Formula  Space group  Case  Functional  Remark  Result  lab value
In6PAs5  Pm  +3% shear strain between [001] and [100]  GFN1-xTB (tight binding)  -  energy relative to the unstrained cell 0.971 meV/atom; shear stress 0.380 GPa  -
bcc Fe  Im-3m  +2.4% uniaxial strain along [001], other dimensions held  LAK  -  magnetic moment 2.62 μB/atom  unstrained Fe (Im-3m): saturation moment per atom 2.22 μB (from saturation magnetisation)
monoclinic ordered Ge0.5Si0.5O2  P21  P = 6 GPa  DFT (PBE)  -  electron effective mass 0.49 m_e  -
Na2Mn2O3F2  C2/m  -  DFT (r2SCAN)  -  largest spin moment on one atom 3.780 μB  -
trigonal Nb2HfN3  P-3m1  -  DFT (PBEsol)  -  volume 10.8 Å³/atom  -
Al3GaO6  R3  at 4 GPa  PET-OMAD-S+D3(BJ) (machine-learned potential)  -  volume 8.6 Å³/atom  -
cubic perovskite PbKBr3  -  -  DFT (r2SCAN)  -  density 3.891 g/cm³; mean distance to the nearest neighbour 3.205 Å; lattice constant a 5.920 Å; mean distance from the Br site to its 2 nearest neighbours 2.960 Å  -
ScPbSbBr2  P-6m2  -  GW (G0W0@PBE)  -  calculated band gap 0.98 eV  -
orthorhombic SnTiS4  Cmmm  -  PET-OMat-S (machine-learned potential)  -  volume 21.9 Å³/atom  -
tetragonal PdRh  P4/mmm  -3.6% uniaxial deformation along [110]  DFT (PBE)  -  volume 14.7 Å³/atom  -
monoclinic NbTiGe2Si2  C2  -  DFT (r2SCAN)  -  density of states within about 0.2 eV of the Fermi level 0.274 states/eV per atom  -
monoclinic ordered Mg0.25Cd0.125Zn0.625O  Cm  -  DFT (PBEsol)  -  electron effective mass 0.18 m_e  -
Bi2RuAlO6  P4/mmm  -  revPBE  -  volume 12.1 Å³/atom  -
KAlRu2O6  Imm2  +0.5% biaxial strain in the (001) plane  DFT (r2SCAN)  -  energy relative to the unstrained cell 0.409 meV/atom; mean in-plane stress, positive in tension 1.436 GPa  -
rhombohedral ordered Ge0.75Si0.25O2  R-3  -  PBE+D3(BJ)  -  calculated band gap 1.66 eV  -
tetragonal Ni2HfCaC2  P-4m2  under biaxial strain of -3% in the (001) plane, other dimensions fixed  PET-OMat-S (machine-learned potential)  -  energy relative to the unstrained cell 33.33 meV/atom; mean in-plane stress, positive in tension -12.97 GPa  -
L21 GaFeCo2  -  -  PET-OMat-S (machine-learned potential)  -  volume 11.7 Å³/atom  volume 11.80 Å³/atom (diffraction)
trigonal GeSiCSn  P3m1  -1% biaxial strain parallel to (0001)  DFT (PBEsol)  -  strain normal to the (0001) plane 0.298 %  -
cubic AlCoMo2  F-43m  using the Cr2CoAl cell parameters  DFT (PBE)  doubtful  density of states within about 0.2 eV of the Fermi level 0.428 states/eV per atom  -
rhombohedral Ni2Al3  R-3m  -  DFT (r2SCAN)  -  volume 13.3 Å³/atom  -
rhombohedral Sb2Se2Te  R-3m  -  PBE+D3(BJ)  without LO-TO splitting  highest zone-center phonon 192 cm-1  -
orthorhombic TiBaO3  Amm2  -  SevenNet-l3i5 (machine-learned potential)  -  energy relative to the P4mm structure -3.20 meV/atom  -
rhombohedral ordered Sn0.2Si0.8C  R3m  +2% biaxial strain parallel to (10-10)  DFT (PBE)  doubtful: the gap is so narrow that the bands may be crossed or inverted  calculated band gap 0.12 eV  -
monoclinic ordered InTe0.5Se0.5  Cm  [001], [010] shear strain component = +2.25%  r2SCAN+D3(BJ)  -  energy relative to the unstrained cell 1.118 meV/atom; shear stress 0.483 GPa  -